First-principles data

Crystal, Space group, Case, Method, Remark, Result, experimental value
TlGaPBi, Cc, -, PBEsol+D3(BJ), doubtful: it includes the strain energy of another functional's geometry, E_form 0.11 eV/atom, -
LuScSe2, R-3m, -, PET-MAD-S 1.6 (machine-learned potential), -, incompressibility 86 GPa, -
Zn5Se2Te3, I-4m2, -, PBEsol+D3(BJ), -, average electron effective mass 0.09 mₑ, -
Ca2AuO2Br, R-3m, "-4.5% (0001) biaxial strain, out-of-plane dimension fixed", vdW-DF3-opt2, -, calculated E_g (direct) 2.860 eV, -
TiVGe, P4/nmm, -, r²SCAN, -, DOS within ~0.4 eV of E_F 0.553 states/eV per atom, -
Bi2Te3, R-3c, -, HISS+SOC, doubtful, calculated E_g (direct) 0.445 eV, Bi2Te3 (R-3m): smallest direct gap = 0.18 eV
Au2Sn, I4/mmm, -, DFT-LDA, -, E_form -0.10 eV/atom, -
BaCoNiSb2, I-4m2, -, rev-vdW-DF2+SOC, -, magnetic moment 0.19 μ_B/atom, -
Cu2TlBSe4, I-4, -, rVV10, -, "energy of mixing ΔE_mix (reference states: CuBSe2 and CuTlSe2, both in space group I-42d) 30.68 meV/atom", -
TiCu3S4, I-42m, -, r2SCAN+SOC, doubtful: it includes the strain energy of another functional's geometry, E_form -0.76 eV/atom, -
Au2AgZn, P4/mmm, at 4 GPa, GGA-PBEsol, -, DOS within ~0.2 eV of E_F 0.267 states/eV per atom; mean carrier speed at the Fermi energy 11.90 10⁵ m/s, -
PbGeTe3, P-31m, -, rVV10, -, DOS within ~0.4 eV of E_F 0.574 states/eV per atom; highest Γ-point phonon frequency of the simulation cell 241.3 1/cm, -
Ag3BiS4, I-42m, -, HSE, -, E_form -0.08 eV/atom, -
Mg2Cd2S3Te, R3m, -, r²SCAN, -, E_form -1.06 eV/atom, -
In6GaAlAs8, R3m, -, r²SCAN, -, lowest optical phonon frequency at Γ (imaginary shown as negative) 24.48 1/cm; average κ_L at room temperature 15.02 W/mK; basal-plane (⊥ c) lattice thermal conductivity at room temperature 16.58 W/mK; c-axis lattice thermal conductivity at room temperature 11.92 W/mK; average lattice thermal conductivity of the isotopically pure crystal at room temperature 15.06 W/mK, -
Rb4Se3S, P3m1, -, DFT-LDA, -, mean atomic volume 33.0 Å³/atom, -
RbKNa2Se2, P4mm, -, PBEsol+D3(BJ)-ATM, -, mean atomic volume 27.7 Å³/atom, -
Mg3PtSi3Ge2, P-62m, -, HSE, -, DOS within ~0.2 eV of E_F 0.261 states/eV per atom; elastic constant C11 84.10 GPa; elastic constant C12 115.8 GPa; elastic constant C13 43.43 GPa; elastic constant C33 190.0 GPa; elastic constant C44 19.55 GPa, -
ZrS, P4/nmm, +1.6% equibiaxial strain in (110), r²SCAN, -, unit-cell edge length a 3.620 angstrom; cell length c 5.643 angstrom; density ρ 5.537 g/cm^3; mean nearest-neighbour (NN) spacing 2.613 angstrom; smallest first-neighbour distance of zirconium 2.613 angstrom; maximum first-shell bond length around zirconium 2.941 angstrom, "unstrained ZrS (P4/nmm): a = 3.55, c = 6.31 Å (diffraction)"
B3PAsSb, P3m1, at 8 GPa, LAK, -, calculated band gap 0.87 eV, -
MgZn4Se5, I-4m2, -, PET-MAD-S 1.6 (machine-learned potential), -, mean atomic volume 23.4 Å³/atom, -
Y3CuZn2, P4/mmm, -, GGA-PBEsol, -, DOS within ~0.2 eV of E_F 0.974 states/eV per atom; isotropic shear modulus μ (Hill approximation) 34.32 GPa; E_Hill 88.50 GPa; elastic constant C11 105.6 GPa; elastic constant C12 55.07 GPa; elastic constant C13 51.56 GPa, -
Y4PSb3, Cmmm, at the lattice parameters of Sc4PSb3, HSE, -, DOS within ~0.2 eV of E_F 0.107 states/eV per atom, -
tetragonal KNbO3, -, "uniaxial [001] strain of -4.5%, laterally clamped", GGA-PBEsol, doubtful: two programs disagree under PBEsol; without LO-TO splitting, ω_max(Γ) 568 1/cm, "unstrained KNbO3 (orthorhombic perovskite, Amm2): highest zone-centre phonon = 602 cm⁻¹ (ceramic, 300 K, Raman scattering)"